formula  symmetry  system  theory  result  experiment
NbV₃O₈  P2/m, No. 10  -  DFT-PBE  ρ 4.851 g/cc; mean NN distance 1.924 Å; length of lattice vector a 4.658 Å; cell parameter along the b axis 2.951 Å; unit cell dimension c 9.307 Å; angle between the a and c axes of the conventional cell 90.89 degrees  -
FeTaO₄  P2/c, No. 13  -  DFT-r2SCAN  ρ 7.622 g/cc; mean NN distance 1.937 Å; length of lattice vector a 4.649 Å; cell parameter along the b axis 5.631 Å; unit cell dimension c 5.006 Å; angle between the a and c axes of the conventional cell 90.26 degrees  -
Hf₃Ti₂WN₆  Pm, No. 6  -  DFT-PBEsol  ρ 11.90 g/cc; mean NN distance 2.135 Å; length of lattice vector a 5.379 Å; cell parameter along the b axis 3.101 Å; unit cell dimension c 7.523 Å; angle between the a and c axes of the conventional cell 90.31 degrees  -
HfWFe₂  P4/mmm, No. 123  -  DFT-PBEsol  ρ 14.05 g/cc; mean NN distance 2.595 Å; length of lattice vector a 3.004 Å; unit cell dimension c 6.206 Å; Fe-site bond length averaged over the 14 nearest neighbours 2.806 Å  -
YScB₂S₆  R-3, No. 148  -  DFT-r2SCAN  ρ 2.803 g/cc; mean NN distance 1.987 Å; length of lattice vector a 6.068 Å; unit cell dimension c 19.39 Å; Y-site bond length averaged over the 6 nearest neighbours 2.759 Å  -
cubic K2TeBr6  Fm-3m  -  DFT-PBE  ρ 3.460 g/cc; mean NN distance 2.983 Å; length of lattice vector a 10.96 Å; Te-site bond length averaged over the 6 nearest neighbours 2.729 Å  a = 10.746 Å (diffraction)
La₂ScGaO₆  Fm-3m, No. 225  -  DFT-PBEsol  ρ 6.615 g/cc; mean NN distance 2.109 Å; length of lattice vector a 7.886 Å; Ga-site bond length averaged over the 6 nearest neighbours 1.929 Å  -
In₆SbBi  P-6m2, No. 187  -  DFT-PBE  ρ 6.707 g/cc; mean NN distance 3.176 Å; length of lattice vector a 5.488 Å; unit cell dimension c 9.679 Å; In-site bond distance averaged over the first neighbor shell 3.479 Å  -
CoZnSn₈  C222, No. 21  -  DFT-PBE  ρ 7.276 g/cc; mean NN distance 2.725 Å; length of lattice vector a 6.495 Å; cell parameter along the b axis 11.62 Å; unit cell dimension c 6.497 Å; Co-site bond length averaged over the 8 nearest neighbours 2.708 Å  -
CaMn₂Pb₂  I4/mmm, No. 139  ↑↓↑↓ spin stacking of (100) planes  DFT-PBE  ρ 7.564 g/cc; mean NN distance 2.904 Å  -
RbSrLaMoO₆  F-43m, No. 216  -  DFT-PBE  ρ 5.228 g/cc; mean NN distance 2.202 Å; length of lattice vector a 8.619 Å; Mo-site bond length averaged over the 6 nearest neighbours 1.933 Å  -
ZnSnSeTe  P-6m2, No. 187  -  r2SCAN+D3(BJ)  ρ 4.724 g/cc; mean NN distance 2.646 Å; length of lattice vector a 4.195 Å; unit cell dimension c 18.02 Å; Zn-site bond length averaged over the 3 nearest neighbours 2.497 Å  -
BaPbTi₂O₆  P4/mmm, No. 123  -  DFT-r2SCAN  ρ 7.144 g/cc; mean NN distance 2.138 Å; length of lattice vector a 3.967 Å; unit cell dimension c 7.921 Å; Ti-site bond length averaged over the 6 nearest neighbours 1.982 Å  -
1T-SnSe2  P-3m1  -  PBE+D3(BJ)  ρ 5.984 g/cc; mean NN distance 2.731 Å; length of lattice vector a 3.841 Å; unit cell dimension c 6.008 Å; Sn-site bond length averaged over the 6 nearest neighbours 2.731 Å  density 6.01 g/cm³ (trigonal), a = 3.811 Å (CdI2 type (C6))
WMoS₄  P-6m2, No. 187  -  rev-vdW-DF2  ρ 6.292 g/cc; mean NN distance 2.413 Å; length of lattice vector a 3.170 Å; unit cell dimension c 12.38 Å; S-site bond length averaged over the 3 nearest neighbours 2.413 Å  -
TiMo₂NbO₈  Immm, No. 71  -  DFT-PBEsol  ρ 5.804 g/cc; mean NN distance 1.975 Å; length of lattice vector a 5.753 Å; cell parameter along the b axis 6.698 Å; unit cell dimension c 6.840 Å; Mo-site bond length averaged over the 6 nearest neighbours 2.022 Å  -
Li₂Fe₂PAs  P4mm, No. 99  ↑↓↑↓ spin stacking of (001) planes  DFT-PBE  ρ 4.590 g/cc; mean NN distance 2.382 Å  -
Sc₂O₃  R3m, No. 160  -  DFT-PBEsol  ρ 3.775 g/cc; mean NN distance 2.044 Å; length of lattice vector a 3.392 Å; unit cell dimension c 18.26 Å; Sc-site bond distance averaged over the first neighbor shell 2.107 Å  Sc2O3 (Ia-3): density 3.864 g/cm³ (powder, given as specific gravity)
L12 La3In  Pm-3m  +1% biaxial strain in the (110) plane  DFT-PBE  ρ 6.660 g/cc; mean NN distance 3.564 Å; smallest first-neighbour distance of lanthanum 3.564 Å; maximum first-shell La–neighbour separation r_max 3.626 Å; strain component in the direction normal to (110) -0.741 %  -
InB₅P₆  Amm2, No. 38  -  rev-vdW-DF2  ρ 2.823 g/cc; mean NN distance 1.904 Å; length of lattice vector a 7.013 Å; cell parameter along the b axis 3.308 Å; unit cell dimension c 17.99 Å; In-site bond length averaged over the 3 nearest neighbours 2.287 Å  -
rock-salt GaN  Fm-3m  -  DFT-r2SCAN  ρ 7.376 g/cc; mean NN distance 2.112 Å; length of lattice vector a 4.225 Å; Ga-site bond length averaged over the 6 nearest neighbours 2.112 Å  GaN (wurtzite, P63mc): density 6.15 g/cm³
CdHgS₂  P4/mmm, No. 123  -  DFT-PBE  ρ 7.396 g/cc; mean NN distance 2.764 Å; length of lattice vector a 3.913 Å; unit cell dimension c 5.528 Å; Cd-site bond length averaged over the 6 nearest neighbours 2.766 Å  -
NbMo  Pm-3m  -  DFT-r2SCAN  ρ 9.399 g/cc; mean NN distance 2.788 Å; length of lattice vector a 3.219 Å; Nb-site bond length averaged over the 8 nearest neighbours 2.788 Å  -
BaSrHf₂O₆  P4/mmm, No. 123  -  DFT-PBEsol  ρ 8.000 g/cc; mean NN distance 2.233 Å; length of lattice vector a 5.839 Å; unit cell dimension c 4.127 Å; Hf-site bond length averaged over the 6 nearest neighbours 2.064 Å  -